Simulation summary

PET-OMat-S (machine-learned potential) predicts that Cr3Fe3Ir2N2 (Fmmm) (remark: doubtful: the cell and its end members may not have kept one structure) has an energy of mixing ΔE_mix (reference states: Cr3IrN and Fe3IrN, both in space group Pm-3m) of -6.126 meV per atom. GFN1-xTB (tight binding) predicts that Cu7Si (Fm-3m) (uniaxial strain ∥ [110]: -1%) has a strain energy E_s of 0.246 meV per atom and a uniaxial tensile stress (negative in compression) of -0.663 GPa. SevenNet-l3i5 (machine-learned potential) predicts that MgSnSeO6 (P312) (remark: without LO-TO splitting) has a highest Γ-point phonon frequency of 640 cm⁻¹. PBEsol gives CsKCdO2 (C2/m) (remark: doubtful) a static dielectric constant of 9.8. HSE06 predicts that CuO (P42/mmc) has a volume per atom of 10.9 Å^3/atom. Experimentally, CuO (C2/c) has a volume of 9.85 Å³/atom (diffraction). LDA predicts that Pd2CuAl (P4/mmm) has a formation energy from the elements of -0.65 eV atom⁻¹. MACE-MPA-0 (machine-learned potential) predicts that Zr3IrCu2Zn3 (P-62m) has a formation energy from the elements of -0.35 eV atom⁻¹. HSE06 gives MnPd2Pb (Fm-3m) (keeping the MnPd2Sn lattice) a calculated electronic band gap of 0.00 eV. r²SCAN predicts that SrLaPSe (R3m) has a lattice parameter a of 4.363 Å, a c lattice constant of 21.53 Å, a calculated density of 4.721 g/cc, an average nearest-neighbor distance of 3.040 Å, a min. Se–1NN distance of 3.147 Å and a longest Se–X distance (X = first-shell neighbor) of 3.168 Å. LAK predicts that La2Rh3Ge (R-3m) has a DOS within ~0.2 eV of E_F of 0.464 states/eV per atom. rVV10 gives TiSnTaSe6 (P3m1) (+2% biaxial strain parallel to (10-10)) (remark: without LO-TO splitting) a highest Γ-point phonon frequency of 262 cm⁻¹. PBEsol gives Sr2GeO4 (I4/mmm) (+1% biaxial strain parallel to (001)) a strain energy E_s of 1.596 meV per atom and a mean in-plane stress σ_∥ (positive = tensile) of 2.178 GPa. PBEsol predicts that ordered Ta0.5Nb0.5Mo2 (P-3m1) has a volume per atom of 16.0 Å^3/atom. optB88-vdW gives wurtzite GaP (P63mc) an energy relative to zinc blende of 12.05 meV per atom. HSE06 gives BeAg2SnTe4 (I-42m) a C44 of 23.30 GPa, a Poisson's ratio (Hill) of 0.321, a longitudinal sound speed in the polycrystalline material of 3.423 km/s, an isotropic aggregate V_S of 1.758 km/s and a Debye temperature from elastic constants of 188.1 K. PBEsol gives Ti4NiAg (Cmmm) (keeping the Ti4PdAg lattice) a lowest zone-centre optic mode frequency (negative when imaginary) of -99.84 cm⁻¹. PBEsol predicts that RbK4AuBi2 (R-3m) has a formation energy from the elements of -0.40 eV atom⁻¹. HSE06 predicts that NaLiTe (F-43m) has a calculated electronic band gap of 3.31 eV. MACE-MPA-0 (machine-learned potential) gives MgPt2In (I4/mmm) (remark: without LO-TO splitting) a highest Γ-point phonon frequency of 248 cm⁻¹. r²SCAN gives Bi2Te2O7 (C2/m) a calculated electronic band gap of 2.95 eV. MS2 gives K2Cs2SSe (P4mm) an optical absorption threshold at 10 per micron of 3.281 eV, a 589 nm reflectivity of 13.11 %, an optical constant n at 589 nm of 2.135, a k (589 nm) of 0.000, an optical constant n at 193 nm of 1.235 and a k (193 nm) of 1.107. HISS gives SnO2 (P1) a volume per atom of 28.0 Å^3/atom. Experiment gives SnO2 (P42/mnm) a volume of 11.92 Å³/atom (diffraction). HSE06 gives ordered AlP0.75Sb0.25 (Amm2) a calculated electronic band gap of 1.00 eV. PET-OMat-S (machine-learned potential) gives Cr2FeAl (Pmmm) a volume per atom of 12.1 Å^3/atom. LAK gives NaLi3TiS4 (P-43m) a directionally averaged hole effective mass (harmonic mean) of 1.892 mₑ. optPBE-vdW predicts that C3S2 (Cmce) (pressurized to 1 GPa) has a lowest zone-centre optic mode frequency (negative when imaginary) of 30.60 cm⁻¹. PET-MAD-S 1.6 (machine-learned potential) gives Ca4SnP (P4/mmm) a G_VRH of 18.16 GPa, a modulus of elasticity (Hill average) of 46.64 GPa, a C11 of 61.05 GPa, a C12 of 30.12 GPa, a C13 of 16.24 GPa and a C33 of 76.38 GPa. r²SCAN gives hexagonal La2O3 (+2.4% equibiaxial strain in (10-10), other strain components zero) a strain energy E_s of 13.66 meV per atom and a mean in-plane stress σ_∥ (positive = tensile) of 5.546 GPa. HSEsol gives Hf8Ir2AgAu (I4/mmm) a DOS within ~0.4 eV of E_F of 0.405 states/eV per atom and an energy of mixing ΔE_mix (reference states: Hf4IrAu and Hf4IrAg, both in space group P4/mmm) of -1.713 meV per atom. r²SCAN predicts that ordered Sn0.5Ge0.5O2 (I-4m2) (pressurized to 20 GPa) has a volume change of -8.896 %. r²SCAN predicts that SrMg2Bi2 (I4/mmm) (+2% biaxial strain parallel to (001)) has a strain energy E_s of 5.947 meV per atom and a mean in-plane stress σ_∥ (positive = tensile) of 1.474 GPa. r2SCAN+D3(BJ)-ATM gives K2LaYTe4 (P2/m) a formation energy from the elements of -1.72 eV atom⁻¹.